Computed values

- RbK2P (Fm-3m), temperature: 600, carriers: holes, doping: 21: phonons at Γ and the response to a field (r2SCAN+rVV10) AMSET input static dielectric constant ε$_{0}$ 14.4, effective polar optical phonon energy 22 meV
- K$_{4}$P$_{3}$ (Cmcm): PBEsol, at 300 K with vibrations atomic volume at 300 K with phonon contributions (PBEsol) 30.00 Å^3/atom [lab value: volume = 29.86 Å³/atom (diffraction)]
- Ac$_{4}$PtTl$_{12}$ (Im$\bar{3}$m): r²SCAN net magnetization 0.00 Bohr magnetons per atom
- Cd$_{2}$PI (P$\bar{4}$2c): HSE theoretical energy gap 1.88 eV
- TlSbO$_{3}$ (P$\bar{3}$1c): HSE theoretical energy gap 3.24 eV
- chalcopyrite-type zinc tin antimonide: HSE theoretical energy gap 0.58 eV [lab value: band gap = 0.4 eV (chalcopyrite, 298 K)]
- Ba2UN2S2 (I4/mmm): r²SCAN highest Γ-point phonon frequency without LO–TO splitting 349 cm⁻¹
- GeTeSe (I2$_{1}$2$_{1}$2$_{1}$): r2SCAN+rVV10 E$_{f}$ -0.15 eV per atom